Calculated properties

[PBEsol] copper(I) dichromate (#12) (remark: doubtful: the gap is so narrow that the bands may be crossed or inverted): theoretical band gap E_g = 0.14 eV
[r2SCAN] As1 Cl1 Cu2 (#156), at 3 GPa: theoretical band gap E_g = 0.00 eV
[N12] As2 Ge1 Pb1 (#43) (remark: doubtful: it relaxed to a cell whose proportions differ from the given one's by over 8%): theoretical band gap E_g = 0.00 eV
[OFR2] Sc3InO (Pm-3m), +1.5% uniaxial strain along [111]: theoretical band gap E_g = 0.00 eV
[LDA] C6H18B3Cl6N3Ge3 (#161), lattice fixed to that of C6H18B3Cl6N3Si3: theoretical band gap E_g = 4.49 eV
[HSE06] C6 Pb3 Si1 (#160): theoretical band gap E_g = 0.00 eV
[HSE06] Cu2 Hg1 Pb1 Se1 Te3 (#8), lattice fixed to that of Cu2HgGeSeTe3: theoretical band gap E_g = 0.00 eV
[HSE06+D3(BJ)] O (Cmcm): theoretical band gap E_g = 1.94 eV
[r2SCAN] Hg1 Mg3 S5 Zn1 (#160), biaxial ε_∥ = +1%, (11-20) plane: theoretical band gap E_g = 1.57 eV
[AM05] Cd3 Ge1 O1 (#221): theoretical band gap E_g = 0.00 eV
[SCAN] Al2 Ru1 (#139), (100) in-plane biaxial strain of +1.5%, no out-of-plane cell relaxation: theoretical band gap E_g = 0.00 eV; vs experiment: unstrained Al2 Ru1 (Fddd): band gap = 0.3 eV (polycrystal, 95% dense, Arrhenius fit of resistivity above 500 K)
[TASK] Hf2SnS4Se2 (P3m1): theoretical band gap E_g = 1.37 eV
[HSE06] Cu4 S1 Te5 Zr2 (#8), biaxial ε_∥ = +1.5%, (001) plane: theoretical band gap E_g = 0.83 eV
[HSE06] Ag1 Al3 Ba1 (#107): theoretical band gap E_g = 0.00 eV
[GW (G0W0 from HSE06)] orthorhombic-I zirconia, biaxial ε_∥ = +1.6%, (001) plane: theoretical band gap E_g = 5.56 eV; vs experiment: ZrO2 (phase not stated): band gap = 5.8 eV (gate oxide)
[PBEsol] Al4 Ir1 Ni2 Pt1 (#25): theoretical band gap E_g = 0.00 eV
[r2SCAN] MgGeP2 (I-42d), +3% biaxial strain in the (001) plane, other dimensions held: theoretical band gap E_g = 1.72 eV; vs experiment: unstrained MgGeP2 (sphalerite, F-43m): band gap = 2.0 eV
[HSE06] S6 Ti1 Zr2 (#162), ordering with P-31m symmetry, 33% of pairs unlike: theoretical band gap E_g = 1.25 eV
[GW (G0W0 from PBE)] Al2 Ga1 P3 (#156): theoretical band gap E_g = 2.23 eV
[HSE06] Ga2 In3 Lu3 Ni1 (#189): theoretical band gap E_g = 0.00 eV
[r2SCAN] Ni7 Si1 (#225), uniaxial strain ∥ [111]: +2.4%: theoretical band gap E_g = 0.00 eV
[HSE06] Al3 Hf2 Zr2 (#191), biaxial ε_∥ = +2%, (0001) plane: theoretical band gap E_g = 0.00 eV
[DD-r2SCANH] Bi3 Li4 Sb1 Sr4 (#107): theoretical band gap E_g = 1.44 eV
[DD-RSH-CAM] argon (#229), at 2 GPa: theoretical band gap E_g = 14.54 eV; vs experiment: Ar (solid, Fm-3m) at ambient pressure: band gap = 14.16 eV
[HSE06] TaTi2C (Cmmm): theoretical band gap E_g = 0.00 eV
[M11] MgTe (Fm-3m), +1% uniaxial strain along [001], other dimensions held: theoretical band gap E_g = 5.83 eV; vs experiment: unstrained MgTe (phase not stated): band gap = 3.6 eV
[WC] Au1 In4 Pd1 Sr2 (#38): theoretical band gap E_g = 0.00 eV
[HISS] Al3 Mo2 (#139), biaxial ε_∥ = +2.4%, (001) plane: theoretical band gap E_g = 0.00 eV
[PBEsol] Co1 Mn1 Sn1 (#63): theoretical band gap E_g = 0.00 eV
[HSE06+D3(BJ)] As4 N3 O6 Rb1 (#191): theoretical band gap E_g = 4.13 eV
[r2SCAN+D3(BJ)-ATM] TiZr6Bi (P3): theoretical band gap E_g = 0.00 eV
[PBEsol] Al3 Ga1 La2 Pd4 (#115), uniaxial strain ∥ [001]: -3.6%: theoretical band gap E_g = 0.00 eV